Computed values

BiInO3 (space group Pnma) / HSE06 / a-axis length 6.036 Å / lattice constant b 8.105 Å / c-axis length 5.587 Å [experimental value: a = 5.955, b = 8.386, c = 5.602 Å (diffraction, on the paper's own axes)]